DFT results

We ran DFT (PBEsol) on Ag$_{5}$F$_{4}$Cl in #87 and found that its average volume per atom is 15 Å^3/atom.
When Sc2Co9Ga in P4/mmm is calculated with MACE-MPA-0 (machine-learned potential), the average volume per atom is 12 Å^3/atom.
We ran MACE-MPA-0 (machine-learned potential) on Pb3SnS4 in Pmn21 and found that its average volume per atom is 27 Å^3/atom.
When C$_{4}$H$_{6}$N$_{6}$O$_{3}$ in #15 (P = 2 GPa) is calculated with rVV10, the average volume per atom is 9 Å^3/atom. In the lab, C4H6N6O3 (C2/c) at ambient pressure shows a volume of 9.76 Å³/atom (100 K, diffraction).
When YCuSi in #129 (P = 3 GPa) is calculated with PET-OMat-S (machine-learned potential), the average volume per atom is 18 Å^3/atom. In the lab, YCuSi (P63/mmc) at ambient pressure shows a volume of 18.49 Å³/atom (diffraction).
We ran BLYP on Al$_{4}$NSb$_{3}$ in #8 and found that its average volume per atom is 27 Å^3/atom.
When Ti$_{5}$Ru$_{6}$ in #71 (biaxially strained by -2% in the (100) plane) is calculated with PET-OMAD-S (machine-learned potential), the average volume per atom is 14 Å^3/atom.
When CaCoRuGe$_{2}$ in #5 is calculated with DFT (PBEsol), the average volume per atom is 17 Å^3/atom.
When dialuminium titanium pentaoxide in #58 (biaxially strained by +3% in the (010) plane) is calculated with DFT (PBEsol), the average volume per atom is 12 Å^3/atom.
When Pd$_{4}$In$_{3}$Sn$_{2}$Sb in #156 is calculated with DFT (PBEsol), the average volume per atom is 21 Å^3/atom.
We ran r2SCAN+D3(BJ) on Hf$_{3}$S$_{4}$SeTe in #156 (biaxially strained by -0.8% in the (0001) plane) and found that its average volume per atom is 24 Å^3/atom.
When C$_{4}$H$_{2}$N$_{2}$O$_{4}$ in #14 (P = 4.5 GPa) is calculated with r2SCAN+D3(BJ), the average volume per atom is 8 Å^3/atom. When C4H2N2O4 (P21/c) at ambient pressure is measured, the volume is 10.12 Å³/atom (293 K, diffraction).
We ran SG4 on Zr$_{4}$C$_{2}$PO in #166 and found that its average volume per atom is 14 Å^3/atom.
When Pt7Al in Fm-3m (at 2 GPa) is calculated with GFN1-xTB (tight binding), the average volume per atom is 16 Å^3/atom.
We ran DFT (PBEsol) on BaCu$_{2}$O$_{2}$ in #141 (ε_[100] = +1%, uniaxial) and found that its average volume per atom is 16 Å^3/atom. Experimentally, unstrained BaCu2O2 (I41/amd) has a volume of 16.48 Å³/atom (diffraction).
We ran PET-OMat-S (machine-learned potential) on Cs2KTiF6 in Fm-3m (-0.75% biaxial strain in the (111) plane) and found that its average volume per atom is 20 Å^3/atom. Measurements on unstrained Cs2KTiF6 (Fm-3m) find a volume of 18.93 Å³/atom (diffraction).